Gd4Mo4O11 (Pbam): calculated and measured properties

### Volume
| source | value | notes |
|---|---|---|
| r2SCAN+U | 13.57 Å³/atom | calculated |
| r²SCAN | 12.96 Å³/atom | calculated |
| experiment | 12.93 Å³/atom | 293 K, diffraction |